{"formula": "Si39BC39As", "sg": "P1", "xc": "DD-r2SCANH with spin-orbit coupling", "calculated electronic band gap [eV]": 3.19}
{"formula": "Sr3Ge7Si5O27", "sg": "P1", "xc": "HSE", "calculated electronic band gap [eV]": 4.90}
{"formula": "xenotime-type ScAsO4", "xc": "evGW0", "calculated electronic band gap [eV]": 7.30}
{"formula": "PbSiO4", "sg": "I41/amd", "xc": "HSE", "calculated electronic band gap [eV]": 1.93}
{"formula": "Ta3VSb12O32", "sg": "P1", "xc": "HSE", "calculated electronic band gap [eV]": 2.52}
{"formula": "CsBa2ReO6", "sg": "P21/c", "xc": "HSE", "calculated electronic band gap [eV]": 3.37}
{"formula": "CdGeAs2N4", "sg": "P21", "xc": "HSE", "calculated electronic band gap [eV]": 2.98}
{"formula": "ordered Sn0.25Ge0.5Si0.25", "sg": "Cmcm", "xc": "HSE", "calculated electronic band gap [eV]": 0.31}
{"formula": "ordered KTa0.5Nb0.5O3", "sg": "Amm2", "xc": "HSE", "calculated electronic band gap [eV]": 3.60, "experimental value": "KTa0.5Nb0.5O3 (alloy): band gap = 3.6 eV"}
{"formula": "WSi2N4", "sg": "R3m", "xc": "r²SCAN", "calculated electronic band gap [eV]": 2.15}
{"formula": "BaCu2GeSe4", "sg": "P3121", "xc": "r²SCAN", "calculated electronic band gap [eV]": 0.82, "experimental value": "band gap = 1.88 eV (powder)"}
{"formula": "NiPd2", "sg": "C2221", "xc": "r²SCAN", "calculated electronic band gap [eV]": 0.00}
{"formula": "Nb6CeLa4CaO24", "sg": "P-1", "xc": "HSE", "calculated electronic band gap [eV]": 3.11}
{"formula": "Zn2TaP3", "sg": "Cmc21", "xc": "r²SCAN", "calculated electronic band gap [eV]": 0.33}
{"formula": "ordered In0.5Al0.5PO4", "sg": "C2/m", "xc": "DD-r2SCANH with spin-orbit coupling", "calculated electronic band gap [eV]": 7.18}
{"formula": "Zr2TiO6", "sg": "P42/mnm", "xc": "HSE", "calculated electronic band gap [eV]": 4.24}
{"formula": "ordered Sn0.125Si0.875", "sg": "P63mc", "case": "start: r²SCAN", "xc": "GW (G₀W₀@r2SCAN)", "calculated electronic band gap [eV]": 0.70}
{"formula": "Sc2Ge3Br12", "sg": "P-3", "xc": "HSE", "calculated electronic band gap [eV]": 2.87}
{"formula": "MoTl2O4", "sg": "C2", "xc": "G0W0 with spin-orbit coupling", "calculated electronic band gap [eV]": 4.59}
{"formula": "Ca10NiCr9O40", "sg": "F222", "xc": "r2SCAN+U", "calculated electronic band gap [eV]": 0.15}
{"formula": "TaGaNaN3", "sg": "P63mc", "xc": "HSE", "calculated electronic band gap [eV]": 1.77}
{"formula": "CsTbMnS3", "sg": "Cmcm", "xc": "HSE", "remark": "4f levels left out", "calculated electronic band gap [eV]": 3.10}
{"formula": "Ir3LiO6", "sg": "Pnnm", "xc": "r²SCAN", "calculated electronic band gap [eV]": 0.00}
{"formula": "InAlAs2", "sg": "Pna21", "xc": "HSE", "calculated electronic band gap [eV]": 1.67}
{"formula": "Cs20As4PoS15F8", "sg": "Cm", "xc": "HSEsol", "calculated electronic band gap [eV]": 2.55}
{"formula": "W3Mg4Pb4Ca4TeO24", "sg": "P1", "xc": "HSE", "calculated electronic band gap [eV]": 3.64}
{"formula": "Zr3TeO8", "sg": "Pca21", "xc": "r²SCAN", "calculated electronic band gap [eV]": 3.01}
{"formula": "Al2Be2CsSbTe4", "sg": "P-421m", "xc": "HSE06+D3", "calculated electronic band gap [eV]": 2.01}
{"formula": "Li6CoAs8O24", "sg": "C2", "xc": "r2SCAN+U", "calculated electronic band gap [eV]": 3.00}
{"formula": "ZnAgLiGeO4", "sg": "Pc", "xc": "r²SCAN", "calculated electronic band gap [eV]": 1.41}
{"formula": "TaCuSe2", "sg": "P63mc", "xc": "HSE", "calculated electronic band gap [eV]": 0.27}
{"formula": "Ti2Ba2Si3O12", "sg": "P213", "xc": "HSE", "calculated electronic band gap [eV]": 4.79}